Crystal & Space group & System & Functional & Remark & Calculated Eg (direct) [eV] & lab value \\
\hline
GeO2 & P42/nmc, No. 137 & - & hybrid DFT (HSE06) & - & 3.975 & GeO2 (rutile, P42/mnm): band gap 4.68 eV (10 K, optical absorption) \\
In2ScAlN4 & Cm, No. 8 & lattice fixed to that of In2GaAlN4 & PBE0 & - & 2.958 & - \\
AgInS2 & I4/mcm, No. 140 & - & DFT-PBEsol & doubtful: the gap is so narrow that the bands may be crossed or inverted & 0.228 & AgInS2 (chalcopyrite, I-42d): band gap 1.9 eV (direct, at unspecified low temperature, electroreflectance) \\
BaSrHfTiO6 & P4/nmm, No. 129 & -2.25% (001) biaxial strain & hybrid DFT (HSE06) & - & 3.355 & - \\
ZrGeTe4 & Cmc21 & - & GLLB-SC & - & 0.716 & - \\
BaTiO3 & Pm-3m, No. 221 & lattice fixed to that of PbTiO3 & WC & - & 1.918 & unstrained BaTiO3 (Pm-3m): band gap 3.41 eV (thermal gap from high-temperature equilibrium conductivity (above 600 C), conductivity minimum vs PO2) \\
ordered ZnSe0.5Te0.5 & R3m, No. 160 & uniaxially strained by +1% along [0001] & HSE06@PBE & - & 1.330 & unstrained ZnSe0.5Te0.5 (alloy, F-43m): band gap 2.3 eV \\
Cu2GaScO4 & P-3m1, No. 164 & lattice fixed to that of Cu2GaAlO4 & hybrid DFT (HSE06) & - & 3.328 & - \\
InGaPAs & R3m & - & revPBE & doubtful: the gap is so narrow that the bands may be crossed or inverted & 0.020 & - \\
ordered Mg0.5Zn0.5Te & R3m, No. 160 & - & PBE0 & - & 3.049 & - \\
zinc blende InP & - & uniaxially strained by -0.75% along [110] & GW (G0W0@LDA) & - & 1.217 & unstrained InP (cubic, F-43m): band gap 1.34 eV (293 K) \\
Ga7P4Sb3 & Cm, No. 8 & Cm configuration, 33% heteroatomic pairs & hybrid DFT (HSE06) & - & 1.067 & - \\
Al3V3N8 & Pm, No. 6 & under biaxial strain of +1.5% in the (100) plane, other dimensions fixed & DFT-PBEsol & - & 0.680 & - \\
BiNbS2Se2 & - & two-dimensional crystal, both in-plane lattice constants changed by +4.5% & HSE06@PBE & - & 1.544 & - \\
ordered Ga0.2Al0.8P & I-4m2, No. 119 & +1% (001) biaxial strain & hybrid DFT (HSE06) & - & 2.301 & - \\
In2AlN3 & Cmc21, No. 36 & pressure: 5 GPa & DFT-PBE & - & 0.627 & - \\